At the r²SCAN level, hexagonal BaIn₂P₂ [P6₃/mmc] shows a volume per atom of 28.1 A^3/atom. Experimentally, BaIn2P2 (P21/m) has a volume of 26.92 Å³/atom (90 K, diffraction).